Simulation summary

Task: estimate the HSE06 result for CsRbLiInH6 in P3m1, No. 156 ((0001) plane strained biaxially by -1.6%).
Answer: calculated minimum direct band gap 2.813 eV

Q: What does RS-DDH give for orthorhombic perovskite LaScO3?
A: The calculated minimum direct band gap is 6.316 eV.
As measured, it has a band gap of 6.0 eV (onset of optical conductivity).

Task: estimate the r2SCAN+D3(BJ) result for Y2O2BrI in P4mm, No. 99 ([110], [001] shear strain component = +6.75%).
Answer: calculated minimum direct band gap 4.255 eV

Q: What does HSE06+D3(BJ) give for Hf4S7Te in Pm?
A: The calculated minimum direct band gap is 0.279 eV.

Task: estimate the r2SCAN result for Cd3Ga3Sb3SeS2 in Cm.
Answer: calculated minimum direct band gap 0.560 eV

Q: What does HSE06 give for Mg3Pb3Se5Te in P3m1?
A: The calculated minimum direct band gap is 1.919 eV and the reciprocal of the direction-averaged inverse hole effective mass is 0.935 m_0.

Q: What does AK13 give for KLi2PS4 in I-42m, No. 121 (in the KLi2AsS4 lattice)?
A: The calculated minimum direct band gap is 3.769 eV.

Task: estimate the SCAN+rVV10 result for LaTaO4 in I4_1/a, No. 88 ((001) plane strained biaxially by +3.6%).
Answer: calculated minimum direct band gap 5.160 eV

Q: What does HSE06 give for NaAgCaSnS4 in I-4?
A: The calculated minimum direct band gap is 2.704 eV and the reciprocal of the direction-averaged inverse hole effective mass is 1.189 m_0.

Q: What does HSE06 give for Li2MgZnN2 in R3m, No. 160 ([11-20], [1-100] shear strain component = +3%)?
A: The calculated minimum direct band gap is 2.587 eV.

Q: What does PBEsol give for CsTiO6Cl in P312 (+1.2% biaxial strain in the (0001) plane)?
A: The calculated minimum direct band gap is 1.261 eV.

Q: What does HSE06 give for RbCa2BO3Br2 in R32, No. 155?
A: The calculated minimum direct band gap is 5.414 eV.

Q: What does evGW0@r2SCAN give for ScAuGe in F-43m, No. 216?
A: The calculated minimum direct band gap is 1.010 eV.

Q: What does HSE06 give for Cs2O in P-3m1, No. 164?
A: The calculated minimum direct band gap is 2.713 eV.
In the lab, Cs2O (R-3m) shows a smallest direct gap of 2.2 eV (powder, 4.2 K, optical absorption).

Q: What does HSE06 give for LuRhH6 in R-3m, No. 166 (in the LaRhH6 lattice)?
A: The calculated minimum direct band gap is 3.171 eV.

Q: What does HSEsol give for Al5P4As in Imm2, No. 44?
A: The calculated minimum direct band gap is 2.054 eV.

Q: What does GW (G0W0@PBE) give for Cs2NaGaF6 in Fm-3m?
A: The calculated minimum direct band gap is 9.635 eV.

Q: What does PBEsol0 give for NaAgLiSb in P63mc (+0.5% biaxial strain in the (0001) plane)?
A: The calculated minimum direct band gap is 1.047 eV, the strain energy per atom is 0.192 meV per atom and the average in-plane stress (tensile positive) is 0.448 GPa.

Task: estimate the HSE06 result for BeSe in P4_2/mnm, No. 136.
Answer: calculated minimum direct band gap 4.327 eV
In experiments on BeSe (zincblende, F-43m), the smallest direct gap is 5.5 eV (direct gap at zone centre).

Q: What does evGW0@r2SCAN give for YAlCO in P63mc?
A: The calculated minimum direct band gap is 3.363 eV.

Task: estimate the HSE06 result for Ag2HgGeS2Te2 in C2, No. 5 (-4.5% [010] uniaxial strain, lateral dimensions fixed).
Answer: calculated minimum direct band gap 0.944 eV

Task: estimate the HSE06 result for chalcopyrite AgAlSe2 in I-42d (at 0.5 GPa).
Answer: calculated minimum direct band gap 2.337 eV
As measured, AgAlSe2 (I-42d) at ambient pressure has a band gap of 2.55 eV.

Q: What does DSH give for AuBiS2 in R-3m, No. 166 ((0001) plane strained biaxially by +1.5%)?
A: The calculated minimum direct band gap is 2.541 eV.

Q: What does HSE06 give for weberite-type La3TaO7 (uniaxially strained by -3% along [010])?
A: The calculated minimum direct band gap is 4.988 eV.
When unstrained La3TaO7 (orthorhombic weberite, Cmcm) is measured, the band gap is 4.6 eV.

Q: What does SCAN give for CdO in P6_3mc, No. 186 (remark: doubtful: the gap is so narrow that the bands may be crossed or inverted)?
A: The calculated minimum direct band gap is 0.016 eV.
In experiments on CdO (Fm-3m), the smallest direct gap is 2.35 eV (295 K).

Q: What does WC give for zinc-blende CdSe (uniaxially strained by -1% along [110])?
A: The calculated minimum direct band gap is 0.418 eV.
Measurements on unstrained CdSe (zincblende, F-43m) find a band gap of 1.7 eV (300 K).

Task: estimate the HSE06 result for In4PAsSb2 in Pmm2, No. 25 ((001) plane strained biaxially by -0.5%).
Answer: calculated minimum direct band gap 0.363 eV

Q: What does DD-r2SCANH+SOC give for Ti4Pt4In2BiSb in I-4, No. 82 (uniaxially strained by +1.5% along [110])?
A: The calculated minimum direct band gap is 1.019 eV.

Q: What does HSE06 give for Si in P2_1/m, No. 11 (at 6 gigapascals)?
A: The calculated minimum direct band gap is 0.750 eV.
In the lab, Si (Fd-3m) at ambient pressure shows a smallest direct gap of 3.45 eV (low temperature).

Q: What does HSE06 give for scheelite-type CaMoO4 in I41/a?
A: The calculated minimum direct band gap is 4.885 eV.
Experimentally, CaMoO4 (I41/a) has a band gap of 3.79 eV (tetragonal scheelite, powder, UV-vis diffuse reflectance).

Task: estimate the DD-r2SCANH result for LaScF6 in Fm-3m, No. 225.
Answer: calculated minimum direct band gap 12.76 eV

Task: estimate the GW (G0W0@PBE) result for zinc-blende AlN (+2% biaxial (001) strain at constant perpendicular cell length).
Answer: calculated minimum direct band gap 5.192 eV
In experiments on AlN (F-43m), the smallest direct gap is 5.93 eV (film, spectroscopic ellipsometry).